Calculated properties

WC run on CdRuNi2C [P4/mmm] (remark: doubtful: it includes the strain energy of another functional's geometry) finished: formation energy = 0.04 eV per atom
PBEsol run on TaFe6Ga [P4/mmm], -3% uniaxial strain along [001] finished: density of states within about 0.2 eV of the Fermi level = 0.909 states/eV per atom, spin polarisation near the Fermi level = -43.80 %, largest spin moment on one atom = 2.100 μB, energy relative to the unstrained cell = 4.473 meV/atom, uniaxial stress, positive in tension = -3.131 GPa
PBEsol run on Ti5WV4 [P4/mmm], at 4 GPa finished: bulk modulus = 172 GPa
r2SCAN-L run on Mn2AlSi [I4/mmm], spins alternating (100) planes (remark: doubtful: it includes the strain energy of another functional's geometry) finished: energy relative to the ferromagnetic start = 94.64 meV per Mn atom
PET-OMat-S (machine-learned potential) run on BaCu3O4 [Cmmm], -0.75% uniaxial strain along [100] finished: volume = 15.5 Å³ per atom; vs expt.: unstrained BaCu3O4 (Cmmm): volume 14.97 Å³/atom (diffraction)
HSE06 run on Sn5Si4C3 [Pm] (remark: doubtful: it includes the strain energy of another functional's geometry) finished: formation energy = 0.55 eV per atom
r²SCAN run on TiNbCo5Ni [Pmm2] (remark: doubtful: the cells may be in different spin or electronic states, so their differences needn't come from the stated change) finished: density of states within about 0.2 eV of the Fermi level = 0.546 states/eV per atom
HSE06+D3(BJ) run on C14H14N4O6 [P-1], at 3 GPa finished: computed band gap = 3.46 eV
MVS run on Mn4PtPdNi2 [Cmmm], at 10 GPa finished: computed band gap = 0.00 eV
r²SCAN run on Ag8In3 [C2/m], +3.6% shear strain between [100] and [010] finished: density of states within about 0.4 eV of the Fermi level = 0.268 states/eV per atom, energy relative to the unstrained cell = 3.849 meV/atom, shear stress = 1.730 GPa
r²SCAN run on PtAg2Sn4 [C2/m] finished: density = 9.313 g/cm³, mean distance to the nearest neighbour = 2.739 Å, lattice constant a = 13.07 Å, lattice constant b = 4.342 Å, lattice constant c = 5.716 Å, β of the conventional cell = 103.2 °
PBEsol run on HfCrNb2C4 [C2/m], on the lattice of TiCrNb2C4 finished: computed band gap = 0.00 eV